Calculated properties

CrSiTe3 (space group R-3), +0.8% uniaxial deformation along [1-100] | HISS | net magnetic moment 0.60 μB/atom; vs experimental value: unstrained CrSiTe3 (layered van der Waals honeycomb, R-3): saturation moment per atom 0.6 μB (single crystal, 2 K, isothermal magnetization)